First-principles data

Task: estimate the GGA-PBEsol result for NiZn<sub>3</sub> (space group I4/mmm).
Answer: cell volume per atom 12.5 Å³/atom

When SnS2 (P-3m1) is measured, the band gap is 2.2 eV (n-type).
Task: estimate the r2SCAN+D3(BJ) result for SnS<sub>2</sub> (space group R-3m) (constrained to the SnSe<sub>2</sub> lattice).
Answer: computed band gap 1.50 eV

Task: estimate the GGA-PBEsol result for AgCuCdSiTe<sub>4</sub> (space group I-4) (+1.6% (001) biaxial strain, out-of-plane dimension fixed).
Answer: total energy per atom referenced to zero strain 4.182 meV/atom and ⟨σ<sub>∥</sub>⟩ (tension positive) 1.707 GPa

Task: estimate the GGA-PBEsol result for BaCoSe2O8 (space group R-3) (spins parallel).
Answer: length of lattice vector a 5.002 Å, cell parameter along the c axis 22.34 Å, mass density 4.962 g/cm3 and average nearest-neighbor distance 1.805 Å

Q: What does HSE06 hybrid DFT give for Al<sub>2</sub>Bi<sub>2</sub>Se<sub>5</sub> (space group P-3m1) (constrained to the In<sub>2</sub>Bi<sub>2</sub>Se<sub>5</sub> lattice)?
A: The computed band gap is 0.00 eV.

Task: estimate the TASK result for WVSTe3 (space group P3m1).
Answer: density of states N(E) averaged over approximately E<sub>F</sub> ± 0.4 eV 0.230 states/eV per atom, spin polarization near E<sub>F</sub> 48.92 % and maximum spin magnetic moment on a single atom 1.512 μ_B

Task: estimate the DFT-LDA result for CsNaTlBi (space group R3m).
Answer: cell volume per atom 37.0 Å³/atom

In experiments on ZnTiO3 (R-3), the band gap is 3.1 eV.
Task: estimate the HSE06 hybrid DFT result for ZnTiO3 (space group I4/mcm).
Answer: computed band gap 3.14 eV

Task: estimate the WC result for Ti8Fe6IrRh (space group I4/mmm).
Answer: magnetic moment 0.07 μ_B/atom

In experiments on unstrained SrO2 (I4/mmm), the volume is 13.76 Å³/atom (diffraction).
Q: What does r2SCAN meta-GGA give for SrO<sub>2</sub> (space group I4/mmm) (+1% [100] uniaxial strain)?
A: The cell volume per atom is 14.0 Å³/atom.

Task: estimate the MACE-MPA-0 (machine-learned potential) result for PbSnMgTe<sub>3</sub> (space group Imm2) (+3% (100) biaxial strain, out-of-plane dimension fixed).
Answer: total energy per atom referenced to zero strain 14.18 meV/atom and ⟨σ<sub>∥</sub>⟩ (tension positive) 2.171 GPa

Measurements on CdO (phase not stated) at ambient pressure find a band gap of 0.84 eV (indirect).
Q: What does r2SCAN+D3(BJ) give for CdO (space group Pm-3m) (at 3 GPa)?
A: The computed band gap is 0.00 eV.

When TiS2 (C6 (CdI2 type), P-3m1) at ambient pressure is measured, the optical gap is 0.7 eV (298 K, near-stoichiometric, slightly Ti-rich).
Task: estimate the rev-vdW-DF2 result for TiS<sub>2</sub> (space group R-3m) (P = 1 GPa).
Answer: computed band gap 0.00 eV

Task: estimate the r2SCAN meta-GGA result for Li<sub>2</sub>PbGeS<sub>3</sub>Se (space group Cmc2<sub>1</sub>) (39% unlike-species pairs, Cm ordering).
Answer: cell volume per atom 21.7 Å³/atom

Task: estimate the GGA-PBEsol result for TiNb<sub>5</sub>Al<sub>2</sub> (space group P-4m2).
Answer: enthalpy of formation -0.19 eV/atom

Task: estimate the TASK result for VCo<sub>3</sub>B<sub>2</sub> (space group P6/mmm).
Answer: density of states N(E) averaged over approximately E<sub>F</sub> ± 0.2 eV 0.702 states/eV per atom

Task: estimate the HISS result for Fe<sub>6</sub>PtNi<sub>2</sub> (space group P-3m1) (remark: doubtful: it relaxed to a cell whose proportions differ from the given one's by over 8%).
Answer: density of states N(E) averaged over approximately E<sub>F</sub> ± 0.2 eV 0.350 states/eV per atom, spin polarization near E<sub>F</sub> -41.98 % and maximum spin magnetic moment on a single atom 3.385 μ_B

Task: estimate the HSE06 hybrid DFT result for Zr<sub>2</sub>WReS<sub>8</sub> (space group Pmm2) (under +3% shear between [100] and [001]).
Answer: density of states N(E) averaged over approximately E<sub>F</sub> ± 0.4 eV 0.188 states/eV per atom

Q: What does r2SCAN meta-GGA give for Hf<sub>4</sub>ZrBN<sub>4</sub> (space group I4/m)?
A: The cell volume per atom is 12.1 Å³/atom.

Q: What does OFR2 give for Sc<sub>4</sub>FeAl<sub>3</sub> (space group P4/mmm)?
A: The cell volume per atom is 17.9 Å³/atom.

Experiment gives VNi3 (I4/mmm) a volume of 11.14 Å³/atom (diffraction).
Q: What does r2SCAN meta-GGA give for D022 VNi<sub>3</sub>?
A: The cell volume per atom is 10.9 Å³/atom.

Task: estimate the r2SCAN meta-GGA result for Ca<sub>6</sub>AlSnO<sub>2</sub> (space group Fm-3m) (biaxial ε<sub>∥</sub> = +3%, (001) plane).
Answer: cell volume per atom 23.1 Å³/atom

As measured, CdS (hexagonal, P63mc) has a density of 4.82 g/cm³ (298 K).
Task: estimate the r2SCAN+rVV10 result for CdS (space group Cmcm).
Answer: mass density 5.556 g/cm3, average nearest-neighbor distance 2.664 Å, length of lattice vector a 3.713 Å, cell parameter along the b axis 12.28 Å, cell parameter along the c axis 3.789 Å and average nearest-neighbor distance at the 5-coordinate Cd site 2.666 Å

Q: What does optB88-vdW give for Cu<sub>2</sub>In<sub>3</sub>Si<sub>2</sub> (space group C2/m) (remark: doubtful: it includes the strain energy of another functional's geometry)?
A: The enthalpy of formation is 0.30 eV/atom.